| Formula | Symmetry | Case | Method | Remark | Result | experimental value |
|---|---|---|---|---|---|---|
| P | R-3m | - | r2SCAN+D3(BJ) | - | lattice parameter a 8.094 Å; lattice constant c 10.80 Å; density 2.015 g cm⁻³; mean nearest-neighbour distance 2.182 Å | P (white (cubic), I-43m): density = 1.82 g/cm³ |
| CuAs3O8 | C2/m | - | HSE03 | - | computed smallest valence-to-conduction band gap at the same k-point 0.721 eV | - |
| IrRhSi2 | P2_1/m | - | WC | doubtful: the average over energy may be far from the value at the Fermi level itself, and can even change the other way | electronic density of states near the Fermi level (within about 0.2 eV) 0.347 states/eV per atom | - |
| PtPdSi | F-43m | - | LAK | doubtful: it includes the strain energy of another functional's geometry | formation energy -0.65 eV atom⁻¹ | - |
| GaAlSe2 | I4/mcm | +1% (001) biaxial strain | vdW-DF-C09 | - | computed E_g 0.23 eV | - |
| SrCrF6 | R-3m | - | hybrid DFT (HSE06) | - | maximum spin magnetic moment on a single atom 1.940 μ_B | - |
| rock-salt CsF | Fm-3m | - | DFT (r2SCAN) | - | density 4.638 g cm⁻³; mean nearest-neighbour distance 3.007 Å; lattice parameter a 6.014 Å; mean bond length between the Cs site and its 6 nearest neighbours 3.007 Å | density = 4.64 g/cm³ (single crystal), a = 6.008 Å |
| Ba2AgSbO6 | I4/m | uniaxial [001] strain of +2.4% | hybrid DFT (HSE06) | - | electron band mass 3.94 m₀ | - |
| C16H6S6 | C2/c | at p = 1.5 GPa | HSE06+D3(BJ) | - | computed smallest valence-to-conduction band gap at the same k-point 2.292 eV; hole eff. mass (directional harmonic avg.) 1.046 m₀ | - |
| TiNiGe | P4/nmm | - | MACE-MPA-0 (machine-learned potential) | - | formation energy -0.61 eV atom⁻¹ | - |
| SrNiSi2 | Cmcm | - | DFT (r2SCAN) | - | electronic density of states near the Fermi level (within about 0.2 eV) 0.445 states/eV per atom | - |
| Ni7Ge | Pmm2 | - | DFT (r2SCAN) | doubtful | formation energy -0.07 eV atom⁻¹ | - |
| Ru2CoSn | F-43m | on the lattice of Fe2CoSn | PBEsol+DMFT | - | largest long-lived d-shell local moment in the paramagnetic state 0.866 μ_B; highest instantaneous on-site magnetic moment of the d electrons 1.601 μ_B; mass enhancement factor 2.079 | - |
| Li3WO3H3 | R3 | - | RPA@r2SCAN | doubtful: it includes the strain energy of another functional's geometry | formation energy -1.33 eV atom⁻¹ | - |
| L21 HfCo2Sn | - | - | WC | - | electronic density of states near the Fermi level (within about 0.2 eV) 0.363 states/eV per atom; average v_F 3.252 10⁵ m/s; spin polarization near E_F 20.36 %; maximum spin magnetic moment on a single atom 1.011 μ_B | - |
| Bi2SnGeSb2Te8 | Pm | - | DFT (LDA) | - | computed E_g 0.42 eV | - |
| RbVS2O8 | C2/m | - | PET-OMat-S (machine-learned potential) | - | softest optical mode frequency at q = 0 (negative if unstable) 56.70 cm-1 | - |
| ZrVCu2Ga4 | P4mm | - | HSE12s | - | computed E_g 0.00 eV | - |
| Ge2SeTe | - | 2D slab, +3% uniaxial strain along the shortest lattice vector | DFT (PBEsol) | doubtful | electron affinity 3.85 eV | - |
| CaRh2O6 | P-31m | - | PBEsol+DMFT | - | largest long-lived d-shell local moment in the paramagnetic state 0.543 μ_B; highest instantaneous on-site magnetic moment of the d electrons 1.568 μ_B; mass enhancement factor 1.390 | - |
| Na2LiSbSe4 | I-4 | - | HSE06+BSE | - | median photon energy hν for optical transitions 5.273 eV | - |
| Ru2VO6 | P-42_1m | - | rMS-RPBEl | doubtful: it includes the strain energy of another functional's geometry | formation energy -1.29 eV atom⁻¹ | - |
| C3H20Cl2N2O5Pt | P-1 | at 2 GPa | r2SCAN+D3(BJ) | - | volume 8.1 Å³ per atom | C3H20Cl2N2O5Pt (P-1) at ambient pressure: volume = 9.32 Å³/atom (150 K, diffraction) |
| ScNb3C2P2 | P3m1 | - | MACE-MPA-0 (machine-learned potential) | - | volume 14.0 Å³ per atom | - |